Computed values

[B3LYP] ScAlN2O8 (C2): theoretical electronic band gap = 6.1 eV
[PBE] orthorhombic HfZr₂VN₄ (Pmm2): E_f = -1.5 eV per atom
[PBE] orthorhombic Mn₂Co₂SiGe (Pmc2₁): unit-cell parameter a = 3.708 Å, lattice parameter b = 6.975 Å, c-axis lattice parameter = 5.788 Å
[PET-OMat-S (machine-learned potential)] TiMoN2 (P3m1), -1% biaxial strain in the (0001) plane: mean atomic volume = 10 Å³ per atom
[PBE+U] orthorhombic EuNi₂Ga₃ (Cmcm): mean atomic volume = 17 Å³ per atom
[HSE06] trigonal Zn₂SeTe (P3m1), -1.5% (112̄0) biaxial strain: theoretical E_g^dir = 1.246 eV; vs experiment: unstrained ZnSe0.5Te0.5 (alloy, F-43m): band gap = 2.12 eV
[PET-MAD-S 1.6 (machine-learned potential)] Ti3C2Si (P63/mmc), -0.75% biaxial strain in the (11-20) plane: mean atomic volume = 12 Å³ per atom; vs experiment: unstrained Ti3C2Si (P63/mmc): volume = 11.96 Å³/atom (diffraction)
[rev-vdW-DF2] cubic YGa₃ (Pm3̄m): mean atomic volume = 19 Å³ per atom
[revPBE] cubic ZnMn₂Se₄ (Fd3̄m): DOS within ~0.4 eV of E_F = 0.420 states/eV per atom, DOS spin polarization near E_F = 70.72 %, largest atomic spin magnetic moment = 3.823 μB
[PBE] orthorhombic MnCoPtNi₅ (Pmmm), -1% (001) biaxial strain: net magnetic moment μ = 1.0 μB per atom
[PET-OMat-S (machine-learned potential)] Mn4Ir3RhSi4 (Pm): frequency of the lowest Γ-point optical mode (negative values denote imaginary frequencies) = 89.31 cm-1
[r2SCAN] tetragonal Y₃In₂AlN₆ (P4mm): mean atomic volume = 13 Å³ per atom